GGA-PBEsol gives titanium indium tin carbide (Ti₄InSnC₂) (space group P6̄m2) an elastic modulus C33 of 271.0 GPa, an elastic modulus C44 of 100.7 GPa, a ν_VRH of 0.207, a v_L (polycrystal) of 6.664 km/s, a shear sound speed (polycrystalline) of 4.052 km/s and a θ_D from the mean sound velocity of 545.2 K.
HSE gives indium gallium phosphide (In₂GaP₃) (space group I4̄m2) a calculated smallest direct gap of 1.630 eV.
r²SCAN predicts that strontium zirconium fluoride (SrZrF₆) (space group P312) has a static relative permittivity of 7.
HSE predicts that AlCuZn₂ intermetallic (space group P6₃/mmc) has a calculated energy band gap of 0.0 eV.
DD-RSH-CAM gives KNa2PO3S (space group Cm) (-1% biaxial strain in the (001) plane) a calculated smallest direct gap of 7.775 eV.
DD-RSH-CAM predicts that wurtzite CdSe (space group P63mc) (at 1 GPa) has a calculated energy band gap of 1.8 eV. When CdSe (hexagonal, P63mc) at ambient pressure is measured, the band gap is 1.74 eV.
GGA-PBEsol predicts that Ca₂AlGeP (space group P2₁/m) has a G_Hill of 26.59 GPa, a VRH-averaged elastic modulus E of 68.29 GPa, a ν_VRH of 0.284, a v_L (polycrystal) of 5.408 km/s, a shear sound speed (polycrystalline) of 2.970 km/s and a θ_D from the mean sound velocity of 345.5 K.
r2SCAN+D3(BJ) predicts that Ca6InGaO2 (space group Fm-3m) has a density of states within about 0.4 eV of the Fermi energy of 0.517 states/eV per atom.
r²SCAN predicts that Fe₃Co₂ intermetallic (space group Fmmm) has a calculated energy band gap of 0.0 eV.
vdW-DF-C09 predicts that La₄BiSbO₄ (space group Cmmm) has a cell volume per atom of 23 Å^3/atom.
DFT-LDA predicts that ordered Ga₀.₅Al₁.₅NBi (space group Cmm2) has a calculated energy band gap of 0.0 eV.
TM predicts that AlB2-type HfB2 (space group P6/mmm) (-1.5% uniaxial strain along [11-20]) has a density of states within about 0.2 eV of the Fermi energy of 0.091 states/eV per atom, a strain energy of 4.269 meV per atom and a σ (uniaxial, tension positive) of -9.421 GPa.
DFT-LDA gives niobium chromium nitride (NbCrN) (space group P4/nmm) (+1% uniaxial deformation along [001]) a density of states within about 0.2 eV of the Fermi energy of 0.366 states/eV per atom, a strain energy of 1.615 meV per atom and a σ (uniaxial, tension positive) of 5.049 GPa.
GGA-PBEsol predicts that iridium silicide (IrSi) (space group P4/nmm) has an E_form of -0.5 eV per atom. As measured, IrSi (Pnma) has a formation enthalpy of -127.6 kJ/mol (powder, high-temperature mixing calorimetry).
GGA-PBEsol predicts that TaTiRu₄Rh₂ intermetallic (space group P4/mmm) has a bulk modulus B of 287 GPa.
PET-OMAD-S (machine-learned potential) predicts that CuGa₃Sb₂Te₂ (space group P4̄m2) (remark: without LO-TO splitting) has a highest Γ-point phonon frequency of 222 1/cm.